First-principles data

Formula; Space group; Case; expt.; Theory; Result
Mn-Fe-Ni compound MnFeNi; Cm; ε_[010] = -0.75%, uniaxial; -; DFT-PBE; total magnetic moment per atom 0.0 μ_B/atom
iridium; -; -; shear modulus 210 GPa (fcc, 298 K, annealed), Young's modulus 517 GPa, C11 600 GPa (fcc, single crystal, 298 K), C12 242 GPa (single crystal, 300 K); DFT-PBEsol; "density of states within about 0.2 eV of the Fermi energy 0.919 states/eV per atom; mean Fermi velocity ⟨vF⟩ 7.844 10⁵ m/s; GH 244.8 GPa; Young's modulus (Voigt–Reuss–Hill average) 607.2 GPa; elastic stiffness c11 649.9 GPa; elastic stiffness c12 259.9 GPa"
Mo3WSe8; Imm2; +3.6% biaxial strain in the (010) plane; -; GFN1-xTB (tight binding); electron band mass 0.93 m_e
kesterite Cu₂SiTe₄Zn; -; -; Cu2SiTe4Zn (tetragonal, I-42m): band gap 1.47 eV; DFT-PBEsol; calculated band-gap energy 0.4 eV